Calculated properties

matlockite-type PbFBr, 2D slab, 1 layer; DFT-LDA; calculated minimum direct band gap: 3.264 eV
CdZnSe2 (Cm), (010) surface, 8.3 Å film; PBE0@PBE; calculated minimum direct band gap: 3.344 eV; vs experiment: bulk CdZnSe2 (alloy, F-43m): band gap = 2.1 eV (experimental value quoted from Adachi's 2009 compilation)